Calculations on Sc₂YLaO₆ (P3̄m1) (+0.75% isotropic strain within the (0001) plane) with DFT (LDA) yield a lattice constant a of 3.639 Å, a c-axis lattice parameter of 11.94 Å, a density of 5.015 g/cc, an average nearest-neighbor distance of 2.079 Å, a shortest O–neighbor distance in the first coordination shell of 1.978 Å and a longest O bond length in the first coordination shell of 2.101 Å. With DFT (PBEsol), we obtain for Cu₂YLaSb₄ (P4mm) (+2.4% biaxial strain in (110), no Poisson relaxation) a calculated electronic band gap of 0.00 eV. With SevenNet-l3i5 (machine-learned potential), we obtain for Al₂ScInN₄ (P3m1) (-1% isotropic strain within the (101̄0) plane) a strain energy of 2.174 meV per atom and a mean biaxial stress (tension positive) of -2.705 GPa. Measurements on WMgO4 (P2/c) find a density of 6.8 g/cm³ (monoclinic) and a = 4.689, b = 5.675, c = 4.928 Å (wolframite, powder x-ray diffraction, on the paper's own axes). With DFT (PBE), we obtain for wolframite-type WMgO₄ (P2/c) a density of 6.666 g/cc, an average nearest-neighbor distance of 1.894 Å, a lattice constant a of 4.733 Å, a b of 5.752 Å, a c-axis lattice parameter of 4.981 Å and a β (conventional cell) of 90.67 deg. With LAK, we obtain for VGdO₄ (I4₁/amd) (+2% isotropic strain within the (110) plane) a hole eff. mass (directional harmonic avg.) of 5.112 mₑ and a largest local magnetic moment (spin contribution) of 6.702 Bohr magnetons. Calculations on Al₂Cs₂SO₃ (R3̄m) with GLLB-SC yield a hole eff. mass (directional harmonic avg.) of 2.329 mₑ. Calculations on Cu₄AuPd₃ (Pmm2) (-3% axial strain along [001] at fixed cross-section) with PET-OMat-S (machine-learned potential) yield a strain energy of 10.39 meV per atom and a longitudinal stress in uniaxial tension (+) or compression (−) of -8.406 GPa. With DFT (PBE), we obtain for NbZrN₂ (P3m1) ([112̄0]–[11̄00] shear strain: +4.5%) a density of electronic states g(E) within roughly 0.4 eV on either side of the Fermi level of 0.414 states/eV per atom, a strain energy of 10.63 meV per atom and a shearing stress of 6.491 GPa. In the lab, HfO2 (P21/c) shows a shear modulus of 109.2 GPa (powder, sonic resonance at room temperature). In the lab, HfO2 (monoclinic, P21/c) shows a Young's modulus of 240 GPa (298 K). With DFT (PBEsol), we obtain for HfO2 (Pa-3) a G_VRH of 104.4 GPa, a VRH Young's modulus of 275.0 GPa, an elastic stiffness c11 of 408.3 GPa, an elastic stiffness c12 of 171.1 GPa and an elastic stiffness c44 of 95.91 GPa. With optB88-vdW, we obtain for W₃GeSi₅ (Cm) ([001]–[010] shear strain: +3%) a calculated electronic band gap of 0.00 eV. With PET-MAD-S 1.6 (machine-learned potential), we obtain for OsPBi (Pmn21) an average volume per atom of 19.3 Å³ per atom. Calculations on Ti₂HfN₃ (P2/m) with SevenNet-l3i5 (machine-learned potential) yield an average volume per atom of 10.4 Å³ per atom. With DFT (LDA), we obtain for GeSi₄C₅ (I4̄m2) (+2.4% biaxial strain in (001), no Poisson relaxation) a calculated electronic band gap of 1.29 eV. With GFN1-xTB (tight binding), we obtain for zinc-blende InN (uniaxially strained by +2% along [111]) a wavenumber of the lowest-lying optical phonon at the Brillouin zone centre (negative if imaginary) of 418.2 cm⁻¹. Calculations on In5Sb4Bi (R3m) (+1.6% biaxial strain in the (0001) plane) with PET-OMat-S+D3(BJ) (machine-learned potential) yield an average volume per atom of 36.5 Å³ per atom. With PBE0@PBE, we obtain for ZrSi2N4 (Pm) a calculated minimum vertical band gap of 4.306 eV. In the lab, MgZnO2 (alloy, P63mc) shows a band gap of 4.5 eV (film). Calculations on MgZnO2 (P4/mmm) (-1.5% uniaxial strain along [100]) with GW (G0W0 from PBE) yield a calculated minimum vertical band gap of 4.614 eV. With DFT (r2SCAN), we obtain for NbTa₃C₄ (Pm3̄m) a N(EF) of 0.333 states/eV per atom. Calculations on Pd₃Ca₂Ba₂CdO₈ (P4/mmm) with DFT (PBEsol) yield a density of electronic states g(E) within roughly 0.4 eV on either side of the Fermi level of 0.266 states/eV per atom. Calculations on CaLa2S4 (I-42d) (+1% biaxial strain in the (001) plane) with SevenNet-0 (machine-learned potential) yield an average volume per atom of 23.8 Å³ per atom. With DFT (PBE), we obtain for IrCoAl2 (P4/mmm) (+2% uniaxial strain along [110]) a density of electronic states g(E) within roughly 0.2 eV on either side of the Fermi level of 0.242 states/eV per atom, a Fermi velocity averaged over the Fermi surface of 5.184 10⁵ m/s, an electron spin polarization in an energy window around EF of 31.56 % and a largest local magnetic moment (spin contribution) of 0.395 Bohr magnetons. When unstrained MnPd (CuAuI type, P4/mmm) is measured, the ordered moment is 4.4 μB (for Mn, 298 K, neutron diffraction). Calculations on CsCl-type MnPd (+3% isotropic strain within the (110) plane) with DFT (r2SCAN) yield a density of electronic states g(E) within roughly 0.4 eV on either side of the Fermi level of 0.458 states/eV per atom and a largest local magnetic moment (spin contribution) of 4.042 Bohr magnetons. Calculations on a 2D slab of Ga₂In₂SeSTe₂ with DFT (PBE) (remark: doubtful) yield a CBM depth below vacuum of 3.87 eV. With DFT (r2SCAN), we obtain for Sr3VO5 (I4/mcm) a net magnetic moment μ of 0.00 μ_B/atom.